Calculated properties

DFT (r2SCAN) predicts that LaVMn2 (P21/c) has a volume per atom of 20.4 A^3/atom. r²SCAN+rVV10 gives ScCd2Sn (P4/mmm) a heat of formation of -0.39 eV per atom. DFT (r2SCAN) predicts that Rh4SbTe3 (Cmcm) has a heat of formation of -0.38 eV per atom. r²SCAN+U predicts that a (01-12)-oriented surface of SrYMnFeO6 (R3) (remark: may be polar) has a surface energy σ of 1.37 J/m2. r²SCANh gives GaTiTaO6 (P-421m) a calculated minimum direct energy gap of 3.89 eV, a calculated E_g (with SOC) of 3.89 eV, a density of 6.81 g/cc and an energy relative to competing phases of 41 meV/atom. hybrid DFT (HSE06) predicts that BaLaCu2O4 (Pmma) has a largest atomic magnetic moment of 0.67 Bohr magnetons, a net magnetization of 0.00 T and a FM stabilisation energy against the most favourable competing order of -191 meV per magnetic atom. the RPA on formation and cohesion (on r²SCAN's orbitals) predicts that CaIrAl2 (Cmcm) has an energy of formation from the elements within the RPA of -0.69 eV per atom and a RPA cohesive energy of 4.50 eV per atom. DFT (r2SCAN) predicts that a (2-1-13)-oriented surface of Ti6C (R-3) has a surface energy σ of 2.12 J/m2. r²SCAN+U gives Rb4AgCuAuF11 (P42/mmc) (remark: the magnetic order is undecided) a largest atomic magnetic moment of 0.79 Bohr magnetons, a net magnetization of 0.04 T and a FM stabilisation energy against the most favourable competing order of -15 meV per magnetic atom. DFT (r2SCAN) predicts that Y3WN5 (Pnma) has a volume per atom of 15.4 A^3/atom. r²SCAN+rVV10 predicts that orthorhombic GeSe has a density of 5.30 g/cc and a cohesion energy of 3.59 eV per atom. In the lab, GeSe (Pnma) shows a density of 5.6 g/cm³ (orthorhombic, 298 K) and a cohesive energy of 642 kJ/mol, or 3.33 eV per atom (heats of formation). DFT (r2SCAN) gives a (213)-oriented surface of CaLa2Te4 (I-42d) a surface energy σ of 0.50 J/m2. DFT (r2SCAN) predicts that V4Co2AlB12 (Immm) has a density of 5.37 g/cc, an energy relative to competing phases of 25 meV/atom, a cohesion energy of 6.14 eV per atom and a D(E_F) of 0.27 per eV per atom. DFT (r2SCAN) predicts that TiNi6Si (Fm-3m) has a volume per atom of 10.9 A^3/atom. DFT (r2SCAN) predicts that the (210) surface of VGe (P213) has a work function of 4.47 eV. DFT (r2SCAN) gives PdAu (I41/amd) a shear modulus of 47 GPa and a Young's modulus E of 129 GPa. r²SCAN+rVV10 predicts that Ag3ZrNbS5 (Pc) has a density of 5.44 g/cc, an energy relative to competing phases of 34 meV/atom, a cohesion energy of 4.69 eV per atom and a D(E_F) of 0.11 per eV per atom. DFT (r2SCAN) predicts that ZrW (Fd-3m) has a heat of formation of -0.04 eV per atom. r²SCAN+U predicts that VOF (P1) has a density of 4.39 g/cc and an energy relative to competing phases of 58 meV/atom. Experiment gives VOF (rutile, P42/mnm) a density of 4.46 g/cm³ (directly observed density). r²SCAN+rVV10 gives MgSiO2(TeO3) (C2/c) a net spin moment of 0.00 μ_B/atom. r²SCAN+rVV10 gives La4CuP4O (C2/m) a heat of formation of -1.84 eV per atom. DFT (r2SCAN) gives TaRu3B (Pm-3m) a shear modulus of 190 GPa and a Young's modulus E of 470 GPa. DFT (r2SCAN) gives SrAuGaSe3 (P4cc) a heat of formation of -1.10 eV per atom. DFT (PBEsol) predicts that FeB (Cmcm) has a volume per atom of 7.7 A^3/atom. When FeB (Pnma) is measured, the volume is 8.23 Å³/atom (300 K, diffraction).